First-principles data

Calculations on ilmenite-type MgSiO3 (uniaxial [1-100] strain of -4.5%, laterally clamped) with HSE06 yield an average nearest-neighbor distance ⟨d_NN⟩ of 1.777 angstrom, a shortest Mg–neighbor distance in the first coordination shell of 1.939 angstrom and a distance from magnesium to the furthest atom in its first coordination sphere of 2.157 angstrom. With LDA, we obtain for tetragonal SrPd2Si2 in P4/nmm a density of states N(E) averaged over approximately E_F ± 0.2 eV of 0.465 states/eV per atom. With PBEsol, we obtain for monoclinic CrTiN2 in Pm (fixed CrWN2 cell) a calculated band-gap energy of 0.00 eV. Calculations on KIrAu3C6N6 in P312 with PBEsol yield an average volume per atom of 17.9 Å^3/atom. Calculations on tetragonal Hf3Ni4 in I4/mmm with BEEF-vdW yield a density of states N(E) averaged over approximately E_F ± 0.2 eV of 0.971 states/eV per atom. Calculations on orthorhombic HfS3 in Cmcm (under biaxial strain of -1% in the (010) plane) with rev-vdW-DF2 yield an average volume per atom of 20.3 Å^3/atom. With PBEsol, we obtain for orthorhombic MoPt3 in Pmmn a heat of formation of -0.31 eV atom⁻¹. Calculations on rhombohedral Ti2ZnN in R-3m with PET-MAD-S 1.6 (machine-learned potential) yield a heat of formation of -1.20 eV atom⁻¹. In the lab, unstrained Hf3N4 (I-43d) shows a band gap of 2.05 eV (soft X-ray absorption and emission spectroscopy). Calculations on cubic Hf3N4 in I-43d (under biaxial strain of +3% in the (110) plane) with HSE06 yield a calculated band-gap energy of 1.89 eV. Calculations on NbIrGe in P-42m with HSE06 yield a density of states N(E) averaged over approximately E_F ± 0.4 eV of 0.110 states/eV per atom. Calculations on cubic Ag3TlZrS4 in P-43m (under biaxial strain of +0.5% in the (001) plane) with SevenNet-l3i5 (machine-learned potential) yield a strain energy per atom of 0.183 meV per atom and a mean biaxial stress (tension positive) of 0.207 GPa. Calculations on tetragonal Ru2PdSi2 in P4/mbm with PBEsol yield an average volume per atom of 13.2 Å^3/atom. In the lab, unstrained CuAlS2 (I-42d) shows a band gap of 3.5 eV (optical absorption and thermoreflectance) and a hole mass of 1.1 m_e (single crystal, heavy holes, topmost valence band V1, from exciton translation mass 1.0-1.3, exciton reflectivity analysis). With HSE06, we obtain for chalcopyrite CuAlS2 ((001) plane strained biaxially by +1%, remaining dimensions unchanged) a calculated direct band gap of 3.100 eV, a harmonic mean of the directional hole effective masses of 0.812 m_e, a strain energy per atom of 1.253 meV per atom and a mean biaxial stress (tension positive) of 1.396 GPa. Calculations on Li2AgIn in F-43m with WC yield a heat of formation of -0.32 eV atom⁻¹. With MACE-MPA-0 (machine-learned potential), we obtain for tetragonal ordered HfIrCoGa0.5Al0.5 in P-4m2 (under biaxial strain of -0.8% in the (001) plane) a strain energy per atom of 0.580 meV per atom and a mean biaxial stress (tension positive) of -0.729 GPa. In the lab, NpCl4 (I41/amd) shows a formation enthalpy of -992 kJ/mol (tetragonal, 298 K). Calculations on tetragonal NpCl4 in I41/amd with SevenNet-0 (machine-learned potential) yield a heat of formation of -1.68 eV atom⁻¹. Calculations on WPd2NiGe2 in P-4m2 with PBEsol yield a density of states N(E) averaged over approximately E_F ± 0.2 eV of 1.001 states/eV per atom. As measured, FeGe (P6/mmm) has an ordered moment of 1.6 μB (single crystal, for Fe, 4.2 K, single-crystal neutron diffraction). Calculations on B35 FeGe with PBEsol+SOC yield a density of states N(E) averaged over approximately E_F ± 0.2 eV of 0.804 states/eV per atom, a largest atomic spin magnetic moment of 1.354 μ_B and a magnitude of the largest atomic orbital magnetic moment of 0.045 μ_B. With r2SCAN, we obtain for cubic CoMn7 in Fm-3m (remark: not the ground state; doubtful) a ρ of 8.888 g/cc, an average nearest-neighbor distance ⟨d_NN⟩ of 2.447 angstrom, a unit cell dimension a of 6.920 angstrom and an average distance from the Mn site to its 12 nearest neighbors of 2.447 angstrom. Calculations on Pt2Sn3 in P21/m (+3% biaxial strain in the (010) plane) with r2SCAN yield a distance from platinum to the furthest atom in its first coordination sphere of 3.400 angstrom and a strain perpendicular to the (010) plane of -4.236 %. With r2SCAN, we obtain for tetragonal CoPt2Zn in P4mm an average volume per atom of 13.8 Å^3/atom. With r2SCAN, we obtain for orthorhombic SrCaTiO4 in Cmcm a bulk modulus K of 147 GPa. With PBEsol, we obtain for tetragonal Lu2Co2O3Se2 in I4/mmm (remark: not the ground state) a C13 of 43.35 GPa, a C33 of 83.98 GPa, a C44 of 17.25 GPa, a largest atomic spin magnetic moment of 1.836 μ_B, a Hill-averaged Poisson ratio of 0.311 and a longitudinal sound velocity v_l (polycrystalline) of 3.841 km s⁻¹. With PBEsol, we obtain for orthorhombic Cu5CoPd3Pt in Pmm2 a net magnetization of 0.21 μB/atom.